The (001) surface of LaYO3 in C2/m (11.4 Å film) was studied in vdW-DF-C09, where its calculated energy band gap equals 3.77 eV.
A (110)-oriented surface of SnSi2 (tin silicide) in Imma, no. 74 (9.7 Å film, hydrogen-capped) was studied in DFT-LDA, where its ionization potential (IP) equals 4.92 eV.
A (010)-oriented surface of MnP-type PtGe in Pnma, no. 62 (5.6 Å film) was studied in GGA-PBE, where its mean nearest-neighbour distance equals 2.491 angstrom, its geometric slab thickness excluding atomic radii equals 3.784 angstrom and its shortest interatomic distance equals 2.468 angstrom.
scheelite-type AgO4I was studied in DFT-LDA, where its formation enthalpy equals -0.25 eV atom⁻¹.
A neutral boron interstitial in FeAl6 intermetallic in Cmcm, no. 63 (28-atom cell, Al-rich) was studied in GGA-PBEsol, where its defect formation energy equals 1.52 eV.
Within GGA-PBEsol, a neutral Cl interstitial in Li5Cl4Br in Immm (30-atom cell) is found to have a total spin magnetic moment of the cell of 1 μ_B and a maximum atom-resolved spin moment of 0.213 μ_B.
Within GGA-PBEsol, the neutral oxygen vacancy in rutile (TiO2) (24-atom cell, O-rich) is found to have a defect formation energy of 4.87 eV.
ZrInN2 (zirconium indium nitride) in P4/mmm, no. 123 was studied in PET-MAD-S 1.6 (machine-learned potential), where its polycrystalline shear modulus in the Voigt-Reuss-Hill approximation equals 114.9 GPa, its Hill-averaged Young's modulus equals 290.9 GPa, its ΔE_mix vs. Fm-3m InN and Fm-3m ZrN equals 136.2 meV per atom, its Poisson's ratio (Voigt–Reuss–Hill average) equals 0.266, its speed of sound (longitudinal, polycrystalline) equals 6.798 km s⁻¹ and its polycrystalline shear wave velocity equals 3.837 km s⁻¹.
Within r²SCAN, a (001)-oriented surface of Na4IrO4 (sodium iridium oxide) in I4/m, no. 87 (7.1 Å film) (remark: doubtful) is found to have a magnetic moment per atom of 0.33 μ_B/atom.
An isolated sheet of Sb2Se3 in Pnma, no. 62 (1 layer) was studied in PBE+D3(BJ), where its ionization potential (IP) equals 5.17 eV. In the lab, Sb2Se3 (orthorhombic, Pbnm setting, Pnma) shows an ionisation energy of 5.13 eV ((100) face, XPS valence band edge and secondary electron cut-off).
Within r2SCAN+rVV10, a (110)-oriented surface of MoReS2Te2 in Imm2, no. 44 (10.0 Å film) (remark: doubtful: it includes the strain energy of another functional's geometry) is found to have a surface formation energy of 0.65 J m-2.
Within PET-OMAD-S+D3(BJ) (machine-learned potential), ZrAsBr in P3m1 is found to have a lowest zone-center optical phonon frequency (negative if imaginary) of 111.5 cm⁻¹.